[DFT-LDA] HfTi2VO8 [Cmmm]: maximum atom-resolved spin moment = 0.733 μ_B
[vdW-DF] beta-MnO2 [P42/mnm] (remark: not the ground state): maximum atom-resolved spin moment = 2.737 μ_B [measured: ordered moment = 2.34 μB (for Mn)]
[DFT (PBE)] RbNiCl3 [P63/mmc], -2.25% biaxial strain in the (0001) plane, other dimensions held: maximum atom-resolved spin moment = 1.478 μ_B, strain-induced change in total energy = 3.362 meV/atom, average of the two in-plane principal stresses (tension taken as positive) = -0.985 GPa [measured: unstrained RbNiCl3 (P63/mmc): ordered moment = 1.6 μB (for Ni, extrapolated to 0 K)]
[r2SCAN meta-GGA] CuF₈K₄Ni [P4/mmm, no. 123]: maximum atom-resolved spin moment = 1.780 μ_B
[PBE+U] HfO₄V [Pmn2₁, no. 31]: maximum atom-resolved spin moment = 1.011 μ_B
[PBE+U] F₁₂Fe₃HgRb₄ [R-3m, no. 166]: maximum atom-resolved spin moment = 3.770 μ_B
[mBJ] Cr₃FeO₆ [R3, no. 146], (0001) in-plane biaxial strain of -3%: maximum atom-resolved spin moment = 4.092 μ_B
[DFT (PBE)] CrCuS₄Ti [Ima2, no. 46]: maximum atom-resolved spin moment = 2.687 μ_B
[PBE+U] MnPtO3 [R-3]: maximum atom-resolved spin moment = 4.570 μ_B
[PBE+U] Na₃O₈V₄ [Pmmn, no. 59]: maximum atom-resolved spin moment = 1.840 μ_B
[vdW-DF-cx] Cl₆MnPb [Pmma, no. 51]: maximum atom-resolved spin moment = 3.729 μ_B
[DFT-LDA] TiBrCl [Fddd]: maximum atom-resolved spin moment = 1.848 μ_B
[DFT (PBEsol)] CrN₂Nb [P4/mmm, no. 123], spins antiparallel between neighbouring (110) planes: maximum atom-resolved spin moment = 2.424 μ_B, energy relative to the FM-initialized state = -15.05 meV per Cr atom
[LDA+U] rhombohedral BiFeO3 [R3c], at 10 GPa: maximum atom-resolved spin moment = 4.213 μ_B [measured: BiFeO3 (perovskite, R3c) at ambient pressure: ordered moment = 3.7 μB (for Fe, neutron diffraction)]
[HSE06 hybrid DFT] CrGaO₃ [R3c, no. 161], fixed InCrO₃ cell: maximum atom-resolved spin moment = 2.986 μ_B
[r2SCAN meta-GGA] RbMnAs3O9 [P-6c2]: maximum atom-resolved spin moment = 4.530 μ_B